Cs2AgGaCl6 (P4/mmm), at 4 GPa by PBE => density of states within about 0.2 eV of the Fermi level 0.102 states/eV per atom
willemite-II silicon nitride, -0.5% (111) biaxial strain by PBE => theoretical band gap 4.04 eV [experimental value: unstrained Si3N4 (amorphous): band gap 5.0 eV (298 K)]
sodium antimonide (Pmm2), at 1 GPa by PBEsol => volume 26.4 Å³ per atom [experimental value: Na3Sb (P63/mmc) at ambient pressure: volume 29.48 Å³/atom (diffraction)]
Au2SrSnO4 (P-3m1), +3.6% (10-10) biaxial strain by LDA => theoretical band gap 0.00 eV
CuNbP2 (R-3m) by PBEsol => density 6.192 g/cm³, mean distance to the nearest neighbour 2.494 Å, lattice constant a 3.095 Å, lattice constant c 21.18 Å, mean distance from the Cu site to its 12 nearest neighbours 2.786 Å
LaBiFe2O6 (R32), -1.6% biaxial strain in the (0001) plane by SevenNet-0 (machine-learned potential) => energy relative to the unstrained cell 5.483 meV/atom, mean in-plane stress, positive in tension -4.453 GPa
olivine-type LiCdPO4 by HSE06@PBE => theoretical band gap 5.13 eV
PdPtCo2O4 (P2/m), +1.5% (010) biaxial strain by PET-MAD-S 1.6 (machine-learned potential) => volume 10.4 Å³ per atom